DFT results

When rhombohedral AlLaH6 [R-3m] (+1% (0001) biaxial strain) is calculated with HSE06 hybrid DFT, the calculated smallest direct gap is 4.129 eV.
We ran r2SCAN meta-GGA on monoclinic CrPtCa3O6 [C2/c] and found that its net magnetic moment μ is 0.36 Bohr magnetons per atom.
We ran GW (G0W0 from PBE) on 2H-GaP and found that its calculated smallest direct gap is 2.036 eV. In the lab, GaP (wurtzite, P63mc) shows a band gap of 2.13 eV (nanostructure, 4 K).
When a 2D form of Nb2CO2 (in-plane strain: -1%, biaxial) is calculated with r2SCAN meta-GGA, the DOS near EF (about ±0.2 eV) is 0.191 states/eV per atom, the strain energy per atom is 4.521 meV per atom and the average in-plane stress (tensile positive) is -4.170 N/m.